Calculated properties

Calculations on AlB2-type TaB$_{2}$ in P6/mmm, hexagonal with AM05 yield an atomic volume of 9.0 Å^3/atom. Experimentally, it has a volume of 8.98 Å³/atom (diffraction).

With GFN1-xTB (tight binding), we obtain for AlGa$_{3}$O$_{6}$ in R3, rhombohedral ((0001)-plane biaxial strain: +1%) an atomic volume of 10.5 Å^3/atom.

Calculations on SrPtSn$_{2}$ in Cmcm, orthorhombic with PBEsol yield an atomic volume of 25.7 Å^3/atom.

Calculations on Cs$_{2}$PdF$_{3}$Br in Amm2, orthorhombic with r²SCAN yield an atomic volume of 26.0 Å^3/atom.

Calculations on Cu$_{2}$CdSiS$_{4}$ in Pmn2$_{1}$, orthorhombic (under 5 GPa) with r²SCAN yield an atomic volume of 18.1 Å^3/atom. In the lab, Cu2CdSiS4 (Pmn21) at ambient pressure shows a volume of 19.24 Å³/atom (diffraction).

With PBEsol, we obtain for InGa$_{6}$As$_{6}$Sb in R3m, rhombohedral (under 2 GPa) an atomic volume of 23.6 Å^3/atom.

With r²SCAN, we obtain for K$_{4}$CdAs$_{2}$ in R$\bar{3}$m, rhombohedral an atomic volume of 38.4 Å^3/atom. As measured, it has a volume of 38.42 Å³/atom (diffraction).

Calculations on Ba2WGaO6 in Fm-3m with LDA yield an atomic volume of 12.5 Å^3/atom.

With PET-OMat-S (machine-learned potential), we obtain for LaIr2Ga2 in P4/nmm an atomic volume of 19.3 Å^3/atom.

With PET-MAD-S 1.6 (machine-learned potential), we obtain for Mg$_{3}$CuZn$_{2}$CdSi$_{2}$ in Amm2, orthorhombic an atomic volume of 17.1 Å^3/atom.

With EAM (force field), we obtain for beta1-Cu3Al in Fm-3m an atomic volume of 11.3 Å^3/atom.

Calculations on PbSeS in P4/mbm, tetragonal with SevenNet-l3i5 (machine-learned potential) yield an atomic volume of 26.1 Å^3/atom.